| Compound | Space group | Case | Theory | Remark | Result | expt. |
|---|---|---|---|---|---|---|
| chalcopyrite ZnGeAs2 | I-42d | - | HSE | - | calculated E_g 1.0 eV | band gap 1.15 eV |
| Cs2BiOF5 | I4mm | - | evGW0@r2SCAN | - | calculated E_g 5.6 eV | - |
| Li2HgSnSeTe3 | Cm, No. 8 | +1.6% uniaxial strain along [010] | PET-OMat-S (machine-learned potential) | without LO-TO splitting | highest optical phonon frequency at Γ 338 cm^-1 | - |
| CaScNi2Ga2 | P-3m1, No. 164 | - | MACE-MPA-0 (machine-learned potential) | - | mean atomic volume 18 Å³/atom | - |
| K2MgGeS4 | I-42m, No. 121 | - | MACE-MPA-0 (machine-learned potential) | - | isotropic shear modulus μ (Hill approximation) 14.28 GPa; Hill-averaged Young's modulus 36.40 GPa; elastic constant C11 45.03 GPa; elastic constant C12 15.61 GPa; elastic constant C13 9.97 GPa; elastic constant C33 88.01 GPa | - |
| YSc2InN4 | Pmmm, No. 47 | +1.5% biaxial strain in the (010) plane | PET-OMat-S (machine-learned potential) | - | E(ε) − E(0) 5.841 meV/atom; mean in-plane stress σ_∥ (positive = tensile) 4.702 GPa | - |
| CuSi2 | Fm-3m, No. 225 | - | AM05 | without LO-TO splitting | highest optical phonon frequency at Γ 246 cm^-1 | - |
| CoPtBr6 | R-3 | - | HSE | - | E_form -0.5 eV per atom | - |
| rock-salt SrO | Fm-3m | +2.25% uniaxial strain along [001] | r²SCAN | - | E(ε) − E(0) 3.923 meV/atom; tension-positive uniaxial stress 3.238 GPa | - |
| inverse Heusler Fe2CoSi | F-43m, No. 216 | -0.75% biaxial strain in the (001) plane | HSE | doubtful: the cells may be in different spin or electronic states, so their differences needn't come from the stated change | net magnetic moment μ 1.8 μB per atom | unstrained Fe2CoSi (F-43m): saturation moment per atom 1.3 μB (polycrystal, 1.8 K, SQUID magnetometry) |
| Ni4Al3Ge | Im-3m | - | HSE | - | calculated E_g 0.0 eV | - |
| Ni2AuCd | P4/mmm, No. 123 | -1% uniaxial strain along [100] | r²SCAN | - | mean atomic volume 14 Å³/atom | - |
| AcZn2VN4 | I-42m, No. 121 | -1% uniaxial strain along [001] | r²SCAN | - | static relative permittivity 21 | - |
| dicobalt boride | I4/mcm, No. 140 | +1.6% biaxial strain in the (001) plane | HSE | - | mean atomic volume 9 Å³/atom | unstrained Co2B (I4/mcm): volume 8.85 Å³/atom (diffraction) |
| IrCu3 | I4/mmm | - | WC | - | calculated E_g 0.0 eV | - |
| Hg5ZnS2Te4 | P3m1, No. 156 | - | GGA-PBEsol | - | isotropic shear modulus μ (Hill approximation) 14.75 GPa; Hill-averaged Young's modulus 40.04 GPa; elastic constant C11 69.73 GPa; elastic constant C12 35.05 GPa; elastic constant C13 32.60 GPa; elastic constant C33 81.82 GPa | - |
| TiPt2Ni | P4/mmm | - | optPBE-vdW | - | mean atomic volume 14 Å³/atom | - |
| W2MoC2Si | Amm2, No. 38 | - | GGA-PBEsol | - | bulk modulus 293 GPa | - |
| WRuNi2 | I4/mmm, No. 139 | - | LAK | - | density of states N(E) averaged over approximately E_F ± 0.2 eV 1.122 states/eV per atom; energy difference ΔE with respect to the I-4m2 phase 60.52 meV/atom | - |
| Hf3TiCN3 | Pmm2, No. 25 | - | optB88-vdW | doubtful: the k-mesh, or the interpolation on it, may be too coarse | density of states N(E) averaged over approximately E_F ± 0.2 eV 0.325 states/eV per atom | - |
| In5AlAs2Sb4 | P3m1, No. 156 | - | SCAN | - | calculated E_g 0.0 eV | - |
| purple plague (gold dialuminide) | - | +2.4% biaxial strain in the (001) plane | r2SCAN-L | - | calculated E_g 0.0 eV | unstrained AuAl2 (Fm-3m): band gap 0 eV (a metal, no gap) |
| Nb2CSb MAX phase | P6_3/mmc, No. 194 | - | MACE-MPA-0 (machine-learned potential) | - | lowest Γ-point phonon frequency excluding acoustic modes (imaginary reported as negative) 68.99 cm^-1 | - |
| Al4Se3S2 | C2/m, No. 12 | - | r²SCAN | - | density of states N(E) averaged over approximately E_F ± 0.2 eV 0.224 states/eV per atom | - |
| WTiZrSnS8 | P-1, No. 2 | - | N12 | - | E_form -0.8 eV per atom | - |
| TiPtAu | I4mm, No. 107 | - | MACE-MPA-0 (machine-learned potential) | - | E_form -0.7 eV per atom | - |
| PtNi2Si2 | P4/mbm, No. 127 | - | HSE | doubtful: it includes the strain energy of another functional's geometry | E_form -0.6 eV per atom | - |
| Pb2CdSnTe4 | P4mm | -1.6% biaxial strain in the (110) plane | PET-OMAD-S (machine-learned potential) | without LO-TO splitting | highest optical phonon frequency at Γ 126 cm^-1 | - |
| La2HfZrGe2 | C2/m, No. 12 | - | HSE | - | calculated E_g 0.0 eV | - |
| IrPdCuGa | F-43m, No. 216 | at 2.5 GPa | PET-OMat-S (machine-learned potential) | - | lowest Γ-point phonon frequency excluding acoustic modes (imaginary reported as negative) 145.5 cm^-1 | - |
| KRbTlI3 | C2/c, No. 15 | - | PET-MAD-S 1.6 (machine-learned potential) | - | bulk modulus 12 GPa | - |
| SrPdAu4 | P-6m2 | - | SCAN+rVV10 | - | density of states N(E) averaged over approximately E_F ± 0.2 eV 0.252 states/eV per atom | - |